First-principles data

Within SevenNet-l3i5 (machine-learned potential), MgLaCu2 (space group Fm-3m) (remark: without LO-TO splitting) is found to have a highest Γ-point phonon frequency of 180 1/cm.
Within r²SCAN, BaCdS2O8 (space group R-3) (on the lattice of BaMgS2O8) (remark: without LO-TO splitting) is found to have a highest Γ-point phonon frequency of 1177 1/cm.
In5P2As3 (space group I-4m2) was studied in GFN1-xTB (tight binding) (remark: without LO-TO splitting), where its highest Γ-point phonon frequency equals 341 1/cm.
AlNi (space group Pmmn, No. 59) was studied in GGA-PBEsol, where its cell volume per atom equals 12 A^3/atom. Measurements on AlNi (Pm-3m) find a volume of 11.96 Å³/atom (diffraction).
Within PET-OMAD-S (machine-learned potential), SrCP2 (space group R-3m, No. 166) is found to have a lowest zone-center optical phonon frequency (negative if imaginary) of 95.40 1/cm.
Ga2Rh3Ca (space group P6/mmm, No. 191) was studied in r²SCAN+SOC, where its formation energy from the elements equals -0.7 eV atom⁻¹.
Bi2Cu2O2SSe (space group P4mm, No. 99) was studied in r²SCAN+D4, where its formation energy from the elements equals -0.8 eV atom⁻¹.
L12 Pt3Ni (space group Pm-3m) was studied in r²SCAN, where its lowest zone-center optical phonon frequency (negative if imaginary) equals 118.8 1/cm.